MACE-MPA-0 (machine-learned potential) gives TiAu (P-3m1) (2 + 2 superlattice) an average volume per atom of 18 Å³ per atom. Experiment gives TiAu (Pm-3m) a volume of 17.23 Å³/atom (diffraction).

LDA gives PdAu (No. 187) an average volume per atom of 15 Å³ per atom.

SevenNet-l3i5 (machine-learned potential) gives ordered ScTa0.5Nb0.5Ru2 (No. 129) (2/2 superlattice) an average volume per atom of 16 Å³ per atom.

PBEsol predicts that titanium monosulphide (No. 63) has an average volume per atom of 14 Å³ per atom. Experimentally, TiS (R-3m) has a volume of 14.86 Å³/atom (diffraction).

MACE-MPA-0 (machine-learned potential) predicts that AgNi2In (No. 123) has an average volume per atom of 15 Å³ per atom.

PBEsol gives CoNiSi4 (No. 129) (2/2 superlattice) an average volume per atom of 13 Å³ per atom.

EAM (force field) predicts that TiWAl2Co2 (No. 115) (2/2 superlattice) has an average volume per atom of 15 Å³ per atom.

PET-OMat-S (machine-learned potential) gives ordered MnAs0.5P0.5 (No. 26) (1/1 superlattice) an average volume per atom of 13 Å³ per atom.

PET-OMat-S (machine-learned potential) predicts that Sc2InGaAl2N6 (No. 99) (2/2 superlattice) has an average volume per atom of 11 Å³ per atom.

PET-OMAD-S (machine-learned potential) gives NbPbS2 (No. 194) an average volume per atom of 21 Å³ per atom.

SevenNet-0 (machine-learned potential) predicts that BaSrHfSnO6 (No. 166) (2/2 superlattice) has an average volume per atom of 14 Å³ per atom.

PET-OMat-S (machine-learned potential) predicts that ScInN2 (R-3m) has an average volume per atom of 12 Å³ per atom.

SevenNet-0 (machine-learned potential) predicts that yttrium monoaluminate (No. 167) has an average volume per atom of 10 Å³ per atom. Measurements on YAlO3 (P63/mmc) find a volume of 12.34 Å³/atom (diffraction).

PET-OMat-S (machine-learned potential) gives Ti4Al2BiSb (No. 47) (1/1 superlattice) an average volume per atom of 18 Å³ per atom.

PBEsol predicts that HfCo2 (No. 227) has an average volume per atom of 13 Å³ per atom. As measured, it has a volume of 13.68 Å³/atom (diffraction).

r2SCAN+D3(BJ) predicts that ordered GeS0.75SeTe0.25 (No. 156) has an average volume per atom of 22 Å³ per atom.

r2SCAN predicts that Pd2Cu2InSnBi2 (No. 156) (1/1 superlattice) has an average volume per atom of 21 Å³ per atom.

SevenNet-l3i5 (machine-learned potential) gives ordered ZnSe0.5S0.5 (No. 8) an average volume per atom of 22 Å³ per atom.

MACE-MPA-0 (machine-learned potential) predicts that LiAlPI (No. 186) has an average volume per atom of 27 Å³ per atom.

revTPSS gives Ti2Pt2GeSi (P-4m2) an average volume per atom of 17 Å³ per atom.

PBE gives PdPtGe2 (Pmc21) (1 + 1 superlattice) an average volume per atom of 17 Å³ per atom.

PBE predicts that NaBiSe2 (No. 156) has an average volume per atom of 34 Å³ per atom.

PBEsol gives BaSrMnWO6 (No. 216) (1/1 superlattice) an average volume per atom of 13 Å³ per atom.

PBE gives ordered Zr0.5Ti0.5Si0.5Ge0.5 (No. 6) an average volume per atom of 17 Å³ per atom.